{"formula": "PrIrBr", "sg": "P-3m1", "xc": "r2SCAN+D4", "elastic shear modulus [GPa]": 16, "elastic modulus (E) [GPa]": 42}
{"formula": "Te3SeO8", "sg": "P-1", "case": "Sb(Te) center", "xc": "the study of a defect (r2SCAN+rVV10, against HSE06's band edges)", "ΔHf of the defect at EF = E_VBM + Eg/2 in its most favorable growth limit [eV]": 0.52}
{"formula": "CdBe4Te5", "sg": "I-4m2", "xc": "r2SCAN+rVV10", "remark": "no self-trapped carrier was found", "self-trapping energy of the hole polaron [eV]": 0.00}
{"formula": "Ti2NbO6 (10-12)", "sg": "P-31m", "xc": "DFT-r2SCAN", "E_surf [J m⁻²]": 0.9}
{"formula": "Sc8CoZn2", "sg": "C2/m", "xc": "DFT-r2SCAN", "calculated density [g cm⁻³]": 4.00, "formation energy ΔEcp relative to the most competing phases [meV atom⁻¹]": 28, "atomization energy per atom [eV atom⁻¹]": 3.82, "density of states at the Fermi level [per eV per atom]": 0.56}
{"formula": "Cu31P", "sg": "Pm-3m", "case": "no spin", "xc": "DFT-r2SCAN", "calculated density [g cm⁻³]": 9.05, "atomization energy per atom [eV atom⁻¹]": 3.87, "density of states at the Fermi level [per eV per atom]": 0.292}
{"formula": "TbTi4N6", "sg": "Cmcm", "xc": "DFT-PBEsol", "surface energy weighted by Wulff facet area fractions [J m⁻²]": 1.58, "degree of flatness of the equilibrium particle shape": 1.07, "Wulff shape elongation": 1.27, "formation energy at a particle size of 5 nm [eV atom⁻¹]": -1.596}
{"formula": "alpha-domeykite (Cu3As)", "xc": "DFT-PBEsol", "calculated density [g cm⁻³]": 8.22, "formation energy ΔEcp relative to the most competing phases [meV atom⁻¹]": 15, "density of states at the Fermi level [per eV per atom]": 0.21, "measured": "density = 8 g/cm³ (cubic)"}
{"formula": "HfCuGeAs", "sg": "P4/nmm", "case": "(113) surface", "xc": "DFT-r2SCAN", "vacuum work function [eV]": 4.6}
{"formula": "chalcopyrite AgGaS2", "sg": "I-42d", "xc": "r2SCAN+rVV10", "volume per atom [Å^3/atom]": 21, "measured": "volume = 21.30 Å³/atom (diffraction)"}
{"formula": "Sn3GeO5", "sg": "P21", "case": "start: r²SCAN", "xc": "G0W0 from r2SCAN", "smallest direct quasiparticle gap from G0W0 on top of r2SCAN [eV]": 3.23, "energy of the minimum direct gap above Eg in r²SCAN-based G₀W₀ [eV]": 0.32}
{"formula": "rock-salt NbC (100)", "sg": "Fm-3m", "xc": "PET-MAD, on structures that it relaxed and DFT didn't", "remark": "on (100), O next to Nb, H to C and Nb", "energy barrier for dissociating gaseous H2O on the surface from a machine learning force field (MLFF), with structures optimised by the same model [eV]": 0.23, "activation energy for H2O* dissociation (ML potential energies and geometries) [eV]": 0.72, "transition-state energy for H2O dissociation (MLIP energies and geometries) [eV]": 0.23}
{"formula": "NdNi4Si", "sg": "Cmmm", "xc": "DFT-r2SCAN", "ΔHf [eV atom⁻¹]": -0.5}
{"formula": "V3Si2O8 (011)", "sg": "Cmce", "xc": "r2SCAN+rVV10", "E_surf [J m⁻²]": 2.0}
{"formula": "Li2CaTiO4", "sg": "I-42m", "case": "(001) surface", "xc": "r2SCAN+rVV10", "electron affinity Eea calculated with a semilocal XC functional [eV]": 0.33, "ionisation potential from a semi-local functional [eV]": 5.27}
{"formula": "pyrite-type PtP2", "sg": "Pa-3", "xc": "DFT-r2SCAN", "calculated density [g cm⁻³]": 9.10, "formation energy ΔEcp relative to the most competing phases [meV atom⁻¹]": -352, "atomization energy per atom [eV atom⁻¹]": 4.94, "measured": "density = 9.01 g/cm³ (298 K)"}
{"formula": "CuHg2GaSe4", "sg": "I-42m", "xc": "DFT-HSE06", "magnetization M [μ_B/atom]": 0.0}
{"formula": "RbFeF3", "sg": "Cmmm", "xc": "r2SCAN+U", "calculated density [g cm⁻³]": 4.54, "formation energy ΔEcp relative to the most competing phases [meV atom⁻¹]": 6}
{"formula": "Rb2Mn3S4", "sg": "Ibam", "xc": "r2SCAN+rVV10", "calculated density [g cm⁻³]": 3.56, "formation energy ΔEcp relative to the most competing phases [meV atom⁻¹]": -80, "atomization energy per atom [eV atom⁻¹]": 4.02, "measured": "density = 3.37 g/cm³ (orthorhombic, Cs2Mn3S4 type, single crystal, pycnometry)"}
{"formula": "Ti2V3C4", "sg": "C2/m", "case": "(201) surface", "xc": "DFT-r2SCAN", "E_surf [J m⁻²]": 2.4}
{"formula": "Ca2CrNbO6", "sg": "P21/c", "xc": "DFT-r2SCAN", "highest magnetic moment on any atom [μB]": 2.35, "magnetization [T]": 0.00, "energy gain of the FM state over the most stable alternative spin configuration [meV per magnetic atom]": -18}
{"formula": "CsAg2BiS3 (110)", "sg": "P21/c", "xc": "DFT-r2SCAN", "E_surf [J m⁻²]": 0.2}
{"formula": "BaLaCuTe3", "sg": "Pnma", "xc": "DFT-r2SCAN", "magnetization M [μ_B/atom]": 0.0}
{"formula": "Ba2SiTe2S2 (011)", "sg": "P21/m", "xc": "HSE06, as a correction to r2SCAN+rVV10", "remark": "about 0.7 eV more on a face of like energy; the crystal distorts in a learned potential", "ionisation energy calculated with HSE06 [eV]": 4.60, "HSE06 electron affinity of the most stable surface [eV]": 2.51}